Computed values

Formula & Symmetry & Case & Method & Volume [Å³/atom] & experimental value \\
\hline
TiTaCN & No. 160 & - & DFT-LDA & 10 & - \\
beta-NaS & P63/mmc & - & PET-OMAD-S (machine-learned potential) & 22 & NaS (R-3m): volume 26.23 Å³/atom (diffraction) \\
ordered InP0.5As0.5 & No. 115 & - & r2SCAN+D4 & 27 & - \\
ordered PtGe0.5Si0.5 & No. 26 & under biaxial strain of -1.5% in the (001) plane & MACE-MPA-0 (machine-learned potential) & 16 & - \\
intermetallic Li2CuSn & No. 216 & - & PET-OMat-S (machine-learned potential) & 16 & volume 15.49 Å³/atom (diffraction) \\
calcium titanium tin oxide (Ca2TiSnO6) & No. 123 & - & DFT (PBE) & 13 & - \\
Ga6NP3Sb2 & No. 156 & - & MACE-MPA-0 (machine-learned potential) & 22 & - \\
MgPbGe2N4 & Cm & - & DFT (PBE) & 14 & - \\